Calculated properties

| compound | space group | system | functional | remark | result | expt. |
|---|---|---|---|---|---|---|
| PtIrNiAl | R3m, rhombohedral | - | DFT (LDA) | doubtful: it includes the strain energy of another functional's geometry | formation energy per atom -0.2 eV per atom | - |
| ZrTaWN$_{3}$ | P3m1, trigonal | pressurized to 5 GPa | rVV10 | - | theoretical bandgap 0.0 eV | - |
| hexagonal CsMgCl3 | P63/mmc | -4.5% biaxial strain in the (0001) plane | optB88-vdW | - | volume per atom 25 A^3/atom | - |
| rock-salt VC | Fm-3m | - | PET-OMAD-S (machine-learned potential) | without LO-TO splitting | ω$_{max}$(Γ) 570 cm⁻¹ | - |
| YScGaN3 | P3m1 | on the lattice of YScInN3 | DFT-PBE | - | m$_{e}$* 0.41 m_0 | - |
| B1 silicon carbide | - | - | DFT-PBE | - | density of electronic states g(E) within roughly 0.2 eV on either side of the Fermi level 0.159 states/eV per atom; Fermi velocity averaged over the Fermi surface 5.020 10⁵ m/s; ΔE (vs. P3m1 phase) 741.3 meV/atom | - |
| Ga$_{6}$TeSe$_{2}$S$_{3}$ | - | two-dimensional crystal, ε = +1.6% along the shortest lattice translation, zero transverse strain | DFT (r2SCAN) | - | m$_{e}$* 0.20 m_0 | - |
| CdZnSSe | R3m, rhombohedral | (0001) biaxial strain, ε = +1% | PBEsol+U | - | volume per atom 23 A^3/atom | - |
| Rb$_{2}$K$_{3}$Cl$_{5}$ | C2/m, monoclinic | (001) biaxial strain, ε = +2% | DFT-PBEsol | - | elastic strain energy 1.434 meV/atom; avg. in-plane stress (+ = tension) 0.658 GPa | - |
| Sr2NiAl6O12 | R-3 | - | PBE+U | - | formation energy per atom -2.9 eV per atom | - |
| InGaAs$_{2}$ | R$\bar{3}$m, rhombohedral | - | DFT (r2SCAN) | - | formation energy per atom -0.1 eV per atom | - |
| TiPtSi | Pnma, orthorhombic | - | PET-MAD-S 1.6 (machine-learned potential) | - | volume per atom 15 A^3/atom | - |
| RuCoB$_{2}$ | P2$_{1}$/m, monoclinic | - | SCAN | - | volume per atom 9 A^3/atom | - |
| Cd$_{2}$Sn$_{2}$S$_{3}$Se | Pm, monoclinic | - | MACE-MPA-0 (machine-learned potential) | - | arithmetic mean of the Voigt and Reuss shear moduli 19.18 GPa; E$_{Hill}$ 51.96 GPa | - |
| HgCd2S2Se | P3m1 | - | DFT-PBEsol | doubtful: the gap is so narrow that the bands may be crossed or inverted | theoretical E$_{g}$^dir 0.107 eV | - |
| Sr$_{2}$HfZrO$_{6}$ | P4/mmm, tetragonal | - | DFT-PBE | - | theoretical E$_{g}$^dir 3.688 eV | - |
| In$_{2}$GaAlO$_{6}$ | P$\bar{6}$m2, hexagonal | +1.5% [0001] uniaxial strain | DFT-PBEsol | - | average lateral strain -0.434 % | - |
| Zr$_{2}$N$_{2}$O | I4/mmm, tetragonal | - | DFT-PBE | doubtful | orientationally averaged effective hole mass (harmonic average) 0.631 m_0 | - |
| AgCuO | Cmme, orthorhombic | +3.6% [001] uniaxial strain | DFT (LDA) | doubtful: it relaxed to a cell whose proportions differ from the given one's by over 8%; without LO-TO splitting | ω$_{max}$(Γ) 696 cm⁻¹ | - |
| ordered In$_{0.25}$Ga$_{0.25}$Al$_{0.5}$N | I-4 | uniaxial strain ε = -1.2% along [100] | DFT (LDA) | - | volume per atom 11 A^3/atom | - |
| Bi2FeAlO6 | R3 | +3% biaxial strain in the (0001) plane | DFT-PBEsol | not the ground state | maximum atom-resolved spin moment 3.941 μ_B; avg. in-plane stress (+ = tension) 9.447 GPa | - |
| NbTa$_{2}$C$_{3}$ | P$\bar{3}$m1, trigonal | - | PBEsol+SOC | - | density of electronic states g(E) within roughly 0.2 eV on either side of the Fermi level 0.330 states/eV per atom | - |
| ZnIn$_{6}$SiN$_{8}$ | P3m1, trigonal | - | PBE+D3(BJ) | - | volume per atom 14 A^3/atom | - |
| TaNbC2 | P-3m1 | on the lattice of TaNbN2 | PW91 | - | density of electronic states g(E) within roughly 0.2 eV on either side of the Fermi level 0.230 states/eV per atom | - |
| Ba2CrO6Te | R-3m, #166 | - | PBE+U | - | formation energy per atom -2.5 eV per atom | - |
| NaF | P63/mmc | - | DFT-PBEsol | - | formation energy per atom -2.7 eV per atom | NaF (villiaumite, Fm-3m): formation enthalpy -576.6 kJ/mol, or -2.988 eV/atom |
| gallium(III) nitride | - | (11$\bar{2}$0) biaxial strain, ε$_{∥}$ = +2.4%, ε$_{⊥}$ = 0 | DFT-PBE | - | theoretical E$_{g}$^dir 1.288 eV | unstrained GaN (wurtzite, P63mc): band gap 3.5 eV |
| hexagonal gadolinia | P$\bar{3}$m1, trigonal | - | DFT-PBEsol | - | volume per atom 14 A^3/atom | Gd2O3 (Ia-3): volume 15.70 Å³/atom (diffraction) |
| SnScSbTe$_{4}$ | - | two-dimensional crystal | DFT-PBE | - | orientationally averaged effective hole mass (harmonic average) 0.206 m_0 | - |
| HfNbCN | R3m, rhombohedral | (0001) biaxial strain, ε$_{∥}$ = +4.5%, ε$_{⊥}$ = 0 | DFT-PBEsol | - | mean NN distance 2.293 Å; shortest C–neighbor distance in the first coordination shell 2.271 Å; largest C–ligand distance in the first coordination shell 2.306 Å | - |
| NaBr2F | P4/mmm | - | PW91 | doubtful: the gap is so narrow that the bands may be inverted | m$_{e}$* 0.32 m_0 | - |
| SnSi$_{4}$ | Cm, monoclinic | (010) biaxial strain, ε = -0.5% | DFT-PBE | - | elastic strain energy 0.602 meV/atom; avg. in-plane stress (+ = tension) -0.835 GPa | - |